{"compound": "SrAgSn", "space_group": "Imm2", "method": "DFT (r2SCAN)", "states at the Fermi level per eV per atom of its element (Sr 4d)": 0.39, "states at the Fermi level per eV per atom of its element (Ag 4d)": 0.031, "states at the Fermi level per eV per atom of its element (Sn 5s)": 0.041, "states at the Fermi level per eV per atom of its element (Sn 5p)": 0.32}
{"compound": "FrPb(CO3)F", "space_group": "P-6m2", "method": "r2SCAN shifted to the HSE06 gap", "onset of direct absorption at 1 per μm [eV]": 5.34, "computed onset above band gap [eV]": 0.74, "onset of direct absorption at 10 per μm [eV]": 5.45, "direct absorption at 589 nm [per μm]": 0.00, "efficiency of an ideal solar cell 0.5 μm thick by direct absorption [%]": 0.0}
{"compound": "Fr2ZnSe2", "space_group": "Ibam", "method": "r2SCAN+rVV10", "hole mass (along c) [m_e]": 1.4, "hole mass (along a) [m_e]": 1.5, "hole mass (along b) [m_e]": 11}
{"compound": "Zr2FeCo", "space_group": "P4/mmm", "method": "DFT (r2SCAN)", "states at the Fermi level per eV per atom of its element (Zr 4d)": 0.43, "states at the Fermi level per eV per atom of its element (Fe 3d)": 0.47, "states at the Fermi level per eV per atom of its element (Co 3d)": 0.21}
{"compound": "Ag5(AsO4)Se", "space_group": "P4/nmm", "method": "DFT (r2SCAN)", "mean Bader charge (Ag) [e]": 0.48, "mean Bader charge (As) [e]": 2.75, "mean Bader charge (O) [e]": -1.19, "mean Bader charge (Se) [e]": -0.39}
{"compound": "BaLa4Te5", "space_group": "C2/m", "method": "r2SCAN+rVV10", "interband ε2 (3 eV)": 2.0, "interband ε2 (5 eV)": 9.3}
{"compound": "Sr3Cu9Si2", "space_group": "Immm", "method": "DFT (r2SCAN)", "interband ε2 (3 eV)": 7.0, "interband ε2 (5 eV)": 4.6}
{"compound": "ZnIn2Se4", "space_group": "P3m1", "expt.": "ZnIn2Se4 (I-4): electronic permittivity = 6.84 (film, nanostructure, transmittance and reflectance)", "method": "r2SCAN+rVV10 shifted to the HSE06 gap", "refractive index at long wavelengths": 2.90, "electronic permittivity": 8.42, "refractive index at 589 nm": 3.47, "birefringence at long wavelengths": 0.227, "birefringence at 589 nm": 0.816, "onset of direct absorption at 1 per μm [eV]": 0.78}
{"compound": "Sc2Zr2SbAs", "space_group": "I4mm", "method": "DFT (r2SCAN)", "quadrupole coupling size (Sb) [MHz]": 25.2, "highest NQR line (Sb) [MHz]": 7.55, "field gradient Vzz (As) [×10²¹ V/m²]": -2.10, "field gradient's asymmetry (As)": 0.00, "quadrupole coupling size (As) [MHz]": 15.8, "highest NQR line (As) [MHz]": 7.90}
{"compound": "Sc2RuGe", "space_group": "P4/mmm", "method": "DFT (r2SCAN)", "interband ε2 (3 eV)": 17, "interband ε2 (5 eV)": 8.5}
{"compound": "CrMnRuSb", "space_group": "F-43m", "method": "DFT (r2SCAN)", "permittivity at 633 nm (ε1)": 14, "permittivity at 633 nm (ε2)": 18}
{"compound": "Ca3Pd2Au7", "space_group": "R-3m", "method": "DFT (r2SCAN)", "mean Bader charge (Ca) [e]": 1.45, "mean Bader charge (Pd) [e]": -0.27, "mean Bader charge (Au) [e]": -0.55}
{"compound": "RbAgCu2Cl4", "space_group": "I222", "method": "r2SCAN+rVV10", "elastic constant (C11) [GPa]": 34.0, "elastic constant (C12) [GPa]": 17.9, "elastic constant (C13) [GPa]": 14.3, "elastic constant (C22) [GPa]": 27.7, "elastic constant (C23) [GPa]": 10.4, "elastic constant (C33) [GPa]": 22.5}
{"compound": "C12H11Cl2N3Zn", "space_group": "P-1", "method": "r2SCAN+rVV10", "electron mass (at 3° from [110]) [m_e]": 3.2, "electron mass (at 15° from [1−10]) [m_e]": 4.1, "electron mass (normal to the ab plane) [m_e]": 46}
{"compound": "Co2Ga", "space_group": "Pnma", "method": "DFT (r2SCAN)", "site moments (Ga) [μB]": -0.04}
{"compound": "LiTaH4", "space_group": "P4/mmm", "method": "DFT (r2SCAN)", "states at the Fermi level per eV per atom of its element (Ta 5d)": 0.27, "states at the Fermi level per eV per atom of its element (H 1s)": 0.014}